Computed values

Q: What does PET-OMat-S (machine-learned potential) give for a sheet of WMoSeSTe2?
A: The formation energy is -0.42 eV/atom.

In experiments on undoped LiCl (rock salt, Fm-3m), the band gap is 9.4 eV (mostly low-temperature values).
Q: What does PBE0 give for neutral V$_{\mathrm{Cl}}$ in B1 lithium chloride (54-atom supercell)?
A: The calculated widest gap near the Fermi level is 4.539 eV, the calculated gap between filled and empty levels is 2.158 eV, the net spin moment of the cell is 1 μB and the largest spin moment on one atom is 0.008 μB.

Task: estimate the vdW-DF-cx result for Pb$_{\mathrm{Sb}}$ in hexagonal SbVS$_4$ (space group P-6m2, No. 187) (site fraction 1/4).
Answer: density of states within about 0.4 eV of the Fermi level 0.595 states/eV per atom, spin polarisation near the Fermi level -9.40 % and largest spin moment on one atom 0.426 μB

Q: What does GGA-PBEsol give for a neutral O vacancy (site 4 of 4) in Be2ZnCdO4 (space group Pm) (32-atom cell)?
A: The mean outward shift of the defect site's first shell of neighbours is 0.321 Å and the largest shift of a host atom is 0.552 Å.

In the lab, bulk Ag2S (P21/c) shows a band gap of 0.92 eV (powder, diffuse reflectance spectroscopy).
Q: What does GGA-PBEsol give for the (100) facet of orthorhombic silver sulfide (Ag$_2$S) (space group Cmcm, No. 63) (film thickness 9.3 Å)?
A: The calculated band gap is 1.38 eV.

Q: What does MACE-MPA-0 (machine-learned potential) give for the (10-10) facet of wurtzite indium antimonide (film thickness 15.9 Å)?
A: The surface energy is 0.37 J/m2.

Q: What does GGA-PBEsol give for a neutral C vacancy (site 4 of 4) in GeSi3C4 (space group P3m1) (32-atom cell, from the pure elements) (remark: doubtful: it includes the strain energy of another functional's geometry)?
A: The formation energy is 3.84 eV.

Task: estimate the GGA-PBEsol result for the (10-10) facet of hexagonal iron palladium (FePd) (space group P6$_3$/mmc, No. 194) (film thickness 9.3 Å).
Answer: surface energy 1.75 J/m2

Task: estimate the PBEsol+D3(BJ) result for the (100) surface of In5P3Sb2 (space group Imm2) (8.6 Å film).
Answer: calculated band gap 1.14 eV

Task: estimate the LDA result for the (10-10) facet of hexagonal iron germanide (film thickness 14.3 Å).
Answer: density of states within about 0.2 eV of the Fermi level 0.770 states/eV per atom, spin polarisation near the Fermi level -43.67 % and largest spin moment on one atom 2.189 μB

Q: What does GGA-PBE give for Hf$_{\mathrm{Ti}}$ (site 2 of 2) in rhombohedral Ti$_3$WC$_4$ (space group R-3m, No. 166) (site fraction 1/12)?
A: The substitution energy is 0.22 eV.

Task: estimate the MACE-MPA-0 (machine-learned potential) result for Ga2ScAlO6 (space group R3).
Answer: volume 10.1 Å³/atom